Computed values

Formula	Symmetry	System	Method	Result	measured
monoclinic lanthanum oxyorthosilicate	-	-	an optimally tuned hybrid (PBE-based, with a spin-orbit correction)	calculated direct–fundamental bandgap difference (optimally tuned hybrid functional) 0.07 eV	-
AuGeTe	Pca2_1	-	r2SCAN+rVV10	ρ 9.49 g/cm³; E_compound − E_competing phases 24 meV per atom; cohesive energy 3.49 eV/atom; DOS at the Fermi level 0.47 per eV per atom	-
CaPb3Te4	Pm-3m	-	DFT-r2SCAN	formation energy -0.85 eV/atom	-
TiMo7(001)	P4/mmm	sites: 1	RPA, on RPBE's structures	H adsorption energy (RPA) -0.76 eV	-
BaPt3In2	P6/mmm	(30-31) surface	DFT-r2SCAN	E_surf 0.91 J/m²	-
LaRu2B2(100)	Fddd	-	DFT-r2SCAN	E_surf 1.94 J/m²	-
Co14Pt	P42/mnm	-	DFT-r2SCAN	B0 213 GPa	-
LiFeSi4O10	P2/c	neutral iron vacancy (V_Fe), Fe-rich	r2SCAN+U	formation energy E_f 9.46 eV	-
Ti15SbS32	R-3m	-	DFT-r2SCAN	shear modulus μ 34 GPa; Young's modulus E 84 GPa	-
rock-salt CdTe	Fm-3m	(311) surface	r2SCAN+rVV10	E_surf 0.53 J/m²	-
15R-zinc sulfide	R3m	silver-for-zinc substitution (Ag_Zn)	r2SCAN, against HSE06's band edges	acceptor level above the VBM 0.96 eV; deepest defect transition level, from the nearer of the VBM and CBM 0.96 eV	-
Sr4CuZnW2O12	P4/m	-	DFT-r2SCAN	B0 148 GPa	-
Be2SnSiAs4	I-4	As on Sn's site	r2SCAN, against HSE06's band edges	donor ionization energy 0.57 eV; deepest defect transition level, from the nearer of the VBM and CBM 0.57 eV; defect PL peak position 0.63 eV; classical carrier capture barrier ΔEb 0.90 eV	-
Sr2Rh2Sb	C2/c	-	DFT-r2SCAN	B0 69 GPa	-
A15 Ta3Sn	-	-	r2SCAN+rVV10	volume per atom 18.4 A^3/atom	volume = 18.36 Å³/atom (diffraction)
terbium titanate	Fd-3m	-	r2SCAN+rVV10	ρ 6.79 g/cm³; E_compound − E_competing phases 14 meV per atom	density = 6700 kg/m³
Mg7CdZn16S24	Pm	-	r2SCANh	calculated bandgap energy 3.75 eV	-
KMgSb	P6_3/mmc	-	r2SCAN+rVV10	formation energy -0.61 eV/atom	-
β-niobium monohydride	-	-	DFT-r2SCAN	net magnetization 0.00 μB/atom	-
rock-salt neodymium monoselenide(100)	-	-	DFT-r2SCAN	r2SCAN energy change on adsorption of H2 without dissociation -0.12 eV	-
LiScTeSe	P3m1	-	r2SCAN+rVV10	volume per atom 25.2 A^3/atom	-
FeBeB	Cmcm	-	DFT-r2SCAN	volume per atom 8.0 A^3/atom	-
half-Heusler zirconium nickel tin	F-43m	-	r2SCAN+rVV10	B0 136 GPa	-
Ge2OsSi21O48	P1	-	DFT-r2SCAN	ρ 3.05 g/cm³; E_compound − E_competing phases 61 meV per atom; cohesive energy 6.25 eV/atom	-